DFT results

Mn5Zn (Cmmm) was studied in LDA, where its magnetic moment per atom equals 0.47 μB per atom. monoclinic In3GaAl2As6 (Cm) (under biaxial strain of +2.4% in the (001) plane) was studied in r2SCAN, where its volume per atom equals 26.2 Å³/atom. triclinic C23H11F5O2S2 (P-1) (pressure: 2 GPa) was studied in HSE06+D3(BJ) (remark: doubtful: the cell isn't fully relaxed), where its theoretical Eg equals 2.29 eV. Within PBEsol, cubic Fe2O3 (Ia-3) (remark: doubtful) is found to have a volume per atom of 9.8 Å³/atom. Experiment gives Fe2O3 (R-3c) a volume of 10.09 Å³/atom (diffraction). Within rSCAN, WC-type RuB (pressure: 1.5 GPa) is found to have a volume per atom of 10.0 Å³/atom. hexagonal Zr3PdNiCuAl3 (P-6) was studied in r²SCAN+rVV10, where its heat of formation equals -0.66 eV per atom. Within rev-vdW-DF2, monoclinic AsOF (P21) is found to have an electron effective mass of 1.21 m_0. Within PBEsol, BeZnSi2As4 (C2) is found to have a volume per atom of 20.1 Å³/atom. orthorhombic Br (Cmce) (pressure: 4 GPa) was studied in HSE06+D3 (remark: doubtful), where its electron effective mass equals 2.72 m_0. orthorhombic Co4PtNiAl2 (Cmmm) was studied in PBEsol+SOC, where its magnetic moment per atom equals 0.68 μB per atom. Within r2SCAN, ZrSi5C6 (P-4m2) is found to have an electron effective mass of 0.89 m_0. monoclinic C28H16S2 (P21/c) (pressure: 3 GPa) was studied in r²SCAN+D3(BJ), where its unit cell dimension a equals 11.90 Å, its lattice parameter b equals 4.464 Å, its cell length c equals 15.73 Å, its calculated density equals 1.743 g/cm³, its average nearest-neighbor distance equals 1.189 Å and its shortest S nearest-neighbour distance equals 1.735 Å. Experiment gives C28H16S2 (P21/c) a = 12.339, b = 4.748, c = 16.949 Å (single crystal, 113 K, single-crystal X-ray diffraction, on the paper's own axes). In4PAs2Sb (I-4) was studied in HSE06, where its theoretical Eg equals 0.45 eV. ZrNb2SiC4 (R3m) was studied in LAK, where its theoretical Eg equals 0.00 eV. hexagonal Fe6InGaB (P-6) (FM) was studied in AM05, where its DOS within ~0.2 eV of EF equals 0.772 states/eV per atom, its spin polarisation near the Fermi level equals -52.51 % and its maximum local spin moment equals 2.479 μ_B. Within PBEsol, orthorhombic Cu2ZnGeTe4 (Ama2) (+0.75% uniaxial strain parallel to [010]) is found to have a volume per atom of 26.7 Å³/atom. Within r2SCAN, orthorhombic B6AlPSb6 (Imm2) is found to have a theoretical Eg of 0.80 eV. Within PET-OMat-S (machine-learned potential), orthorhombic TaV2Ni6Hg3 (Cmmm) (keeping the TaV2Ni6Zn3 lattice) is found to have an incompressibility of 303 GPa. Within vdW-DF-cx, tetragonal FeIr2Rh (I-4m2) is found to have a magnetic moment per atom of 0.69 μB per atom. Within r²SCAN+D3(BJ), 1T-NbSe2 (-2.4% uniaxial strain parallel to [1-100]) is found to have a ⟨ε⊥⟩ of 0.530 %. Within MACE-MPA-0 (machine-learned potential), tetragonal MnNi3Cu3 (I4mm) is found to have an elastic stiffness coefficient c44 of 104.6 GPa, a Poisson's ratio (Voigt–Reuss–Hill average) of 0.315, a vL (polycrystal) of 5.311 km s⁻¹, a polycrystalline transverse sound velocity of 2.762 km s⁻¹ and a Debye temperature (elastic) of 404.1 K. Within GFN1-xTB (tight binding), trigonal BAl3P3As (P3m1) (remark: without LO-TO splitting) is found to have a top zone-centre optical mode of 640 cm^-1. Hf2ZrVSe8 (C2/m) was studied in rev-vdW-DF2, where its calculated density equals 6.409 g/cm³, its average nearest-neighbor distance equals 2.605 Å, its unit cell dimension a equals 12.68 Å, its lattice parameter b equals 7.309 Å, its cell length c equals 7.606 Å and its interaxial angle β in the conventional cell equals 123.7 °. monoclinic NaHSe (Cc) was studied in PBEsol, where its Na-site bond length averaged over the 12 nearest neighbours equals 3.343 Å. HfCu4Zn (F-43m) was studied in HSE06, where its theoretical Eg equals 0.00 eV. Within MS0, Cd2SSe (C2/m) (remark: doubtful: the gap is so narrow that the bands may be crossed or inverted) is found to have a theoretical Eg of 0.09 eV. trigonal ordered CdSe0.25Te0.75 (P3m1) was studied in HSE06, where its volume per atom equals 33.8 Å³/atom. Within PET-MAD-S 1.6 (machine-learned potential), tetragonal Ge4SSe2Te (I-4m2) is found to have a frequency of the lowest Γ-point optical mode (negative values denote imaginary frequencies) of -155.7 cm^-1. Within mTASK, triclinic InPS3Se (P1) (remark: doubtful) is found to have an electron effective mass of 0.85 m_0. Within r²SCAN-L, cubic YbAu2 (Fd-3m) (remark: 4f levels left out) is found to have a theoretical Eg of 0.00 eV. Within revPBE0, TeSe (P1) (+1% uniaxial strain along [100]) (remark: doubtful: the step to a band edge, which was taken from another method's bands, may not hold here) is found to have a theoretical Eg of 1.84 eV. As measured, unstrained Se0.5Te0.5 (alloy, P3121) has an optical gap of 0.75 eV (approximate, nominal composition, optical absorption). Within HSE06, tetragonal Gd2ScO2 (I4/mmm) is found to have a maximum local spin moment of 6.934 μ_B.